First-principles data

Within isotropic Eliashberg theory in r²SCAN, tantalum niobium carbide (Ta₂NbC₃) (No. 71) is found to have a superconducting temperature by isotropic Eliashberg theory in r2SCAN of 10.9 K.
Within DFT (r2SCAN), the (1 1 0) facet of NiCrGdSmSi₄ (No. 59) is found to have a surface energy of 1.57 J/m².
Within DFT (r2SCAN), tungsten rhenium beryllium boride (W₂ReBe₄B₄) (No. 139) is found to have a density of 10.83 g/cm³, an energy above competing phases of 198 meV/atom, a cohesive energy of 5.91 eV/atom and a states at Fermi level of 0.35 per eV per atom.
Within DFT (r2SCAN), Ni₅SiB₂ (No. 140) is found to have a volume of 9.3 Å³ per atom.
silver ruthenium oxide (Ag₄RuO₅) (No. 127) was studied in hybrid DFT (HSE06), where its net magnetic moment equals 0.03 μB per atom.
The (1 1 1) facet of Cu3Au-type Pt₃Ti was studied in DFT (r2SCAN), where its work function equals 5.25 eV. In experiments on the (111) surface of Pt3Ti (Pm-3m), the work function is 5.02 eV (single crystal, (111) face, ultraviolet photoelectron spectroscopy).
Within DFT (r2SCAN), Ti₅B₉C (No. 38) is found to have a volume of 8.4 Å³ per atom.
manganese iron nickel boride (Mn₂FeNiB₄) (No. 51) (double counting: fixed, bands: r2scan, kelvin: 600) was studied in r²SCAN+DMFT at 600 K with a fixed double counting, paramagnetic, where its paramagnet's gap by DMFT equals 0.0 eV, its paramagnet's largest lasting local moment along one axis by DMFT equals 1.15 μB and its largest instantaneous local moment along one axis by DMFT equals 2.19 μB.
lithium aluminum hydride (LiAlH₄) (No. 62) was studied in hybrid DFT (HSE06), where its theoretical band gap equals 5.84 eV.
nickel molybdenum sulfide (Ni₂MoS₅) (No. 187) was studied in r²SCAN+rVV10, where its formation energy equals -0.56 eV per atom.
Within DFT (r2SCAN), silver scandium zirconium telluride (Ag₃ScZrTe₅) (No. 12) is found to have a density of 6.33 g/cm³, an energy above competing phases of 4 meV/atom and a cohesive energy of 3.69 eV/atom.
zinc hafnium tungsten oxide (ZnHfWO₆) (No. 60) was studied in r²SCANh, where its volume equals 11.4 Å³ per atom.